Simulation summary

Within Stillinger-Weber (force field), tetragonal HgZnTe2 (No. 115) is found to have a volume of 30.9 Å^3/atom.

monoclinic ZrCl4 (zirconium(IV) chloride) (No. 13) was studied in SevenNet-0+D3(BJ) (machine-learned potential), where its volume equals 26.9 Å^3/atom. As measured, ZrCl4 (P2/c) has a volume of 27.82 Å³/atom (diffraction).

Within SevenNet-l3i5 (machine-learned potential), tetragonal PbZnPF (No. 129) is found to have a volume of 18.2 Å^3/atom.

Within SevenNet-l3i5+D3(BJ) (machine-learned potential), orthorhombic Ta2O5 (tantalum(V) oxide) (No. 65) is found to have a volume of 14.0 Å^3/atom. In experiments on Ta2O5 (Pmmm), the volume is 12.73 Å³/atom (diffraction).

LiCuPb (P63/mmc) was studied in PET-OMAD-S (machine-learned potential), where its volume equals 17.7 Å^3/atom.

RuIn3 (P42/mnm) was studied in PET-OMAD-S (machine-learned potential), where its volume equals 22.0 Å^3/atom.

Within SevenNet-l3i5 (machine-learned potential), orthorhombic Sn3ZnO4 (No. 65) (remark: doubtful: it relaxed to a cell whose proportions differ from the given one's by over 8%) is found to have a volume of 14.9 Å^3/atom.

Within PET-OMat-S (machine-learned potential), hexagonal Mo2Ni3P (No. 194) is found to have a volume of 12.0 Å^3/atom.